Calculated properties

| Compound | Symmetry | Case | Method | Remark | Theoretical VBM–CBM gap [eV] | lab value |
|---|---|---|---|---|---|---|
| Co2PdSi2 | P4/mbm | (100) surface, 9.9 Å film | DFT-HSE06 | - | 0.00 | - |
| Ru2CoCuAl2 | P4/mmm | (110) surface, 8.2 Å film | WC | - | 0.00 | - |
| InSn3 | - | (0001) film, about 11 Å thick, with Ga for the outermost In | DFT-PBEsol | - | 0.00 | - |
| FeRh4ZnPb2 | P4/mmm | - | DFT-HSE06 | - | 0.00 | - |
| BaAgZn2 | R-3m | (11-20)-oriented surface, 4.5 Å film | DFT-r2SCAN | - | 0.00 | - |
| Ca2HgI4 | R-3m | - | rVV10 | - | 2.95 | - |
| Pt7Ag4 | C2/m | (001) surface, 20.1 Å film | DFT-PBEsol | - | 0.00 | - |
| NbCuAl | I4mm | (110)-oriented surface, 16.2 Å film | MS1 | - | 0.00 | - |
| SiGe3S4 | Cm | - | HSE06+D3(BJ) | - | 0.60 | - |
| MgPb3S2Se2 | R3m | (11-20)-oriented surface, 6.2 Å film | HISS+SOC | - | 0.96 | - |
| Sn4OF6 | P212121 | - | HISS+SOC | - | 4.42 | - |
| ScAl3Ir2CoNi | Cm | - | DFT-r2SCAN | - | 0.00 | - |
| Ag2HgSiSTe3 | Cm | - | DFT-r2SCAN | - | 0.63 | - |
| tantalum(II) oxide | Pm-3m | - | DFT-HSE06 | - | 0.00 | - |
| Hf3Pd5 | P4/mmm | (110)-oriented surface, 4.8 Å film | r2SCAN+D3(BJ)-ATM | - | 0.00 | - |
| Ti2MoAl | - | (110) film, about 14 Å thick, with Nb for the outermost Ti | DFT-HSE06 | - | 0.00 | - |
| Sr4ZnIn | P4/mmm | (110)-oriented surface, 8.4 Å film | SOGGA | - | 0.00 | - |
| clinopyroxene manganese metagermanate | - | (001)-oriented surface, 10.3 Å film | DFT-HSE06 | not the ground state | 2.29 | - |
| LiSr4Nb3O12 | Im-3m | - | DFT-HSE06 | - | 4.00 | - |
| Mg8SiSn3 | - | (111)-oriented film, about 12 Å thick, with Zn for the outermost Mg | DFT-HSE06 | - | 0.19 | - |
| Mg3Pt7 | - | (100) film, about 14 Å thick ({110} on the underlying cubic axes), with In for the outermost Mg | DFT-HSE06 | - | 0.00 | - |
| Hf3NiGe2 | Pnma | (100)-oriented surface, 15.9 Å film | HSEsol | - | 0.00 | - |
| CaCoNi2Ga4 | R-3m | - | DFT-r2SCAN | - | 0.00 | - |
| La2Fe2O3S2 | I4/mmm | - | DFT-HSE06 | doubtful | 1.10 | - |
| SrRu2O6 | P-31m | (11-20)-oriented surface, 7.9 Å film | HSEsol | - | 0.00 | bulk SrRu2O6 (P-31m): band gap 0.4 eV (single crystal, 10 K, Ru L3 RIXS) |
| Cs2YbBrCl3 | Immm | - | DFT-PBEsol | 4f levels left out | 4.87 | - |
| SbAlTe3 | P21/m | - | HSE12s | - | 0.23 | - |
| gallium(II) oxide | Immm | (010)-oriented surface, 9.9 Å film | DFT-HSE06 | - | 3.15 | - |
| Hf6TiMoC6N2 | Imm2 | - | DFT-PBEsol | - | 0.00 | - |
| Fr4TlBr5 | I4 | (110)-oriented surface, 16.0 Å film | DFT-HSE06 | - | 4.48 | - |
| anticotunnite dimagnesium silicide | - | - | DFT-HSE06 | - | 0.00 | Mg2Si (Fm-3m): band gap 0.79 eV |
| SrCuGaN | P4/nmm | (100)-oriented surface, 11.2 Å film | DFT-HSE06 | - | 0.00 | - |